| crystal | symmetry | system | functional | remark | result | experiment |
|---|---|---|---|---|---|---|
| LaNiP | I41md | on the lattice of LaNiAs | PBEsol+DMFT | - | maximum long-time d-shell magnetic moment in the paramagnetic phase 0.065 μB; max. instantaneous d moment 0.999 μB; quasiparticle mass renormalisation 1.195 | - |
| Hf4PtZn intermetallic | Cmmm | - | DFT-PBEsol | without LO-TO splitting | highest Γ-point phonon frequency 177 cm⁻¹ | - |
| NiAs-type MgSe | P63/mmc | - | r2SCAN+rVV10 | - | calculated band gap Eg 3.09 eV | MgSe (zinc blende, F-43m): band gap 4.05 eV (300 K) |
| InLiSSe | I212121 | uniaxial strain ∥ [100]: +3% | DFT-PBEsol | without LO-TO splitting | highest Γ-point phonon frequency 352 cm⁻¹ | - |
| chalcopyrite InCuSe2 | I-42d | uniaxial strain ∥ [110]: +1.6% | DFT-PBEsol | without LO-TO splitting | highest Γ-point phonon frequency 208 cm⁻¹ | unstrained InCuSe2 (I-42d): highest zone-centre phonon 212 cm⁻¹ (unpolarised far-infrared reflectivity) |
| LaAg2Ga2 | I4/mmm | - | DFT-PBEsol | - | elastic constant C33 118.9 GPa; elastic constant C44 40.18 GPa; isotropically averaged Drude plasma energy 5.420 eV; ħω_p,ab 4.854 eV; ħω_p,c 6.403 eV; direction-averaged ρλ 11.93 10⁻¹⁶ Ω m² | - |
| hafnium zirconium nitride HfZr2N2 | Immm | - | PET-MAD-S 1.6 (machine-learned potential) | - | minimum optical phonon frequency ω_min at the Γ point (imaginary modes negative) 127.8 cm⁻¹ | - |
| strontium indium oxide Sr2In2O5 | P4/mmm | - | DFT-HSE06 | - | minimum optical phonon frequency ω_min at the Γ point (imaginary modes negative) -85.61 cm⁻¹ | - |
| titanium vanadium silicide TiV2Si6 | C222 | - | DFT-r2SCAN | - | density ρ 4.531 g/cm^3; average nearest-neighbor distance 2.489 angstrom; lattice parameter along the a axis 4.603 angstrom; unit cell dimension b 7.936 angstrom; c 6.387 angstrom; average of the 10 shortest interatomic distances from the V site 2.593 angstrom | - |
| ScGeNO2 | Imma | - | MACE-MPA-0+D3(BJ) (machine-learned potential) | - | E_f -1.89 eV per atom | - |
| strontium calcium lead telluride Sr2CaPbTe4 | P2/m | - | LAK | doubtful: it includes the strain energy of another functional's geometry | E_f -1.49 eV per atom | - |
| Cd3GeN | Pm-3m | same cell size and shape as Mg3GeN | PET-MAD-S 1.6 (machine-learned potential) | without LO-TO splitting | highest Γ-point phonon frequency 602 cm⁻¹ | - |
| BaSrF4 | P4/nmm | 2 + 2 superlattice | DFT-r2SCAN | - | density ρ 4.642 g/cm^3; average nearest-neighbor distance 2.579 angstrom; lattice parameter along the a axis 4.223 angstrom; c 12.07 angstrom; Sr–neighbour distance averaged over the 8 closest atoms 2.544 angstrom; Ba–neighbour distance averaged over the 8 closest atoms 2.648 angstrom | - |
| TiNiCuIn intermetallic | F-43m | - | DFT-r2SCAN | - | DOS within ~0.2 eV of EF 0.484 states/eV per atom; mean magnitude of the group velocity on the Fermi surface 3.373 10⁵ m/s | - |
| osmium selenide Os2Se5 | C2/m | - | optB86b-vdW | doubtful | DOS within ~0.2 eV of EF 0.444 states/eV per atom | - |
| Pb2GeSn | Pmm2 | at 1.5 GPa | HSEsol | - | volume per atom 32.8 Å³/atom | - |